r²SCAN+rVV10 gives Tl₂Cu₂TiS₄ (P4₂/mcm) a volume of 21.6 Å³ per atom.
DFT (r2SCAN) gives ZnP₂N₄ (I4̄2d) a volume of 9.7 Å³ per atom.
As measured, AgNiO2 (R-3m) has a volume of 11.45 Å³/atom (diffraction). DFT (r2SCAN) predicts that hexagonal AgNiO₂ (P6₃/mmc) has a volume of 11.3 Å³ per atom.
r²SCANh gives Li₃CuO₂ (Ibam) a volume of 9.1 Å³ per atom.
DFT (r2SCAN) predicts that V₅Sb₄ (I4/m) has a volume of 20.5 Å³ per atom.
r²SCAN+U gives Ni₄MnO₅ (R3̄m) a volume of 9.5 Å³ per atom.
DFT-PBE predicts that Sc₄Ir₇Sn₆ (Im3̄m) has a volume of 18.7 Å³ per atom.
Experimentally, LiCoO2 (R-3m) has a volume of 8.06 Å³/atom (diffraction). DFT (r2SCAN) gives LiCoO₂ (P1̄) a volume of 7.9 Å³ per atom.
DFT (r2SCAN) predicts that NbSn₁₂ (Cmmm) has a volume of 27.6 Å³ per atom.
r²SCAN+U gives NaMn₂₃O₄₈ (Cmmm) a volume of 9.3 Å³ per atom.
DFT (r2SCAN) gives W₂ReB₃ (Cmcm) a volume of 10.2 Å³ per atom.
r²SCAN+rVV10 predicts that TaOF3 (I-4) has a volume of 13.0 Å³ per atom.
r²SCAN+rVV10 gives Cs₄AsI (P2₁/m) a volume of 46.9 Å³ per atom.
r²SCAN+rVV10 predicts that Bi₂GaO₄Br (P4/nbm) has a volume of 16.2 Å³ per atom.
r²SCAN+U+rVV10 gives Rb2VBr4 (I4/mmm) a volume of 33.1 Å³ per atom.
r²SCAN+rVV10 predicts that Ca₆N (P3̄m1) has a volume of 33.5 Å³ per atom.
DFT (r2SCAN) predicts that W₂OsB₂ (P4/mbm) has a volume of 11.2 Å³ per atom.
DFT (r2SCAN) predicts that KMn4Sb3 (P4/mmm) has a volume of 26.8 Å³ per atom.
DFT (r2SCAN) gives NbTcSi (P6̄2m) a volume of 14.8 Å³ per atom.
Measurements on TeO2 (P41212) find a volume of 14.70 Å³/atom (diffraction). hybrid DFT (HSE06) gives TeO2 (P21) a volume of 16.4 Å³ per atom.
r²SCAN+D3 predicts that Cd3GaSbTe3 (R3m) has a volume of 33.0 Å³ per atom.
DFT (r2SCAN) predicts that Cs3Sr2Cl7 (I4/mmm) has a volume of 38.1 Å³ per atom.
r²SCANh gives Mg₂Sn₂SbP₃ (C2) a volume of 26.9 Å³ per atom.
DFT-PBE predicts that Nb₂IrB₂ (Immm) has a volume of 12.2 Å³ per atom.